crystal	space group	system	functional	remark	theoretical direct gap E$_{g}$,dir [eV]	measured
GeBiSbTe4	R3m	sheet, 2 layers	r2SCAN+rVV10	doubtful: the gap is so narrow that the bands may be crossed or inverted	0.075	bulk GeBiSbTe4 (trigonal, R-3m): band gap 0.2 eV
cristobalite-type GeO$_{2}$	P4$_{1}$2$_{1}$2	(001) facet, thickness t = 9.1 Å	GGA-PBEsol	-	2.067	bulk GeO2 (rutile, P42/mnm): band gap 4.68 eV
WMoS$_{4}$	Pmma	isolated sheet, 1L	HSE06@PBE	-	2.352	bulk Mo0.5W0.5S2 (alloy, 2H, P63/mmc): smallest direct gap 1.94 eV (80 K, reflectance spectroscopy)
HfO$_{2}$	-	(100)-oriented film, with a thickness of about 7 Å	HSE	-	5.344	-